When V₃Cu [Cmmm] (P = 10 GPa) is calculated with DFT-LDA (remark: without LO-TO splitting), the highest zone-center phonon frequency is 306 cm-1.

When Te₂P₂Se [R3̄m] is calculated with DFT-LDA (remark: doubtful: the gap is so narrow that the bands may be inverted), the hole mass (harmonic mean over directions) is 0.215 m_e.

When TiCuB [P3̄m1] (in the TiAuB lattice) is calculated with r2SCAN+rVV10, the density of states within about 0.2 eV of the Fermi level is 0.568 states/eV per atom.

When ordered AgTe₀.₂₅S₁.₇₅ [P1] (+3.6% biaxial strain parallel to (001)) is calculated with AM05, the theoretical band gap is 1.3 eV.

We ran DD-RSH-CAM on GaSiCN [P3m1] (in the AlSiCN lattice) and found that its theoretical smallest direct gap is 4.851 eV.

We ran r²SCAN on Cu₂HgSiSe₃S [Cm] and found that its formation energy is -0.4 eV/atom.

We ran optPBE-vdW on ordered RbIn₀.₅Al₀.₅S₂ [P2/m] and found that its volume is 24 Å³/atom.

Experimentally, CuAlSe2 (I-42d) has a volume of 21.54 Å³/atom (diffraction). We ran rVV10 on CuAlSe₂ [R3m] and found that its volume is 23 Å³/atom.

We ran GGA-PBEsol on ordered Zr₀.₅Ti₀.₅Al₃ [P4/mmm] (remark: doubtful) and found that its density of states within about 0.2 eV of the Fermi level is 0.556 states/eV per atom.

Experiment gives unstrained Ni2In3 (P-3m1) a volume of 17.65 Å³/atom (diffraction). When Ni₂In₃ [P3̄m1] (under uniaxial strain of -1.6% in the [112̄0] direction) is calculated with GGA-PBEsol, the volume is 17 Å³/atom.

When MnIr3 [P4/mmm] (+0.75% biaxial strain in the (110) plane) is calculated with MS1 (remark: not the ground state), the density of states within about 0.4 eV of the Fermi level is 0.949 states/eV per atom and the largest spin moment on one atom is 3.067 μB.

We ran AM05 on Ag4Al [Immm] and found that its theoretical band gap is 0.0 eV.